Simulation summary

Within DFT (r2SCAN), Al4PAs3 (space group P-4m2, No. 115) is found to have a wavenumber of the lowest-lying optical phonon at the Brillouin zone centre (negative if imaginary) of 90.06 cm-1.
Sc2YInO6 (space group R3, No. 146) (under biaxial strain of +1.5% in the (0001) plane) was studied in DFT (r2SCAN), where its unit-cell edge length a equals 5.580 Å, its lattice parameter c equals 14.28 Å, its crystal density equals 5.039 g/cm3, its ⟨dNN⟩ equals 2.112 Å, its d_min(Sc–first shell) equals 2.079 Å and its distance from Sc to its farthest first-shell neighbor equals 2.223 Å.
Within DFT-PBEsol, Cd3HgS3Se (space group Pm, No. 6) (uniaxially strained by +3% along [001]) is found to have a calculated minimum direct band gap of 0.272 eV.
Experiment gives unstrained ZnTe (F-43m) a volume of 28.08 Å³/atom (diffraction). ZnTe (zinc telluride) (space group P6_422, No. 181) (under biaxial strain of +2.25% in the (0001) plane) was studied in DFT (LDA), where its volume equals 25.3 Å³ per atom.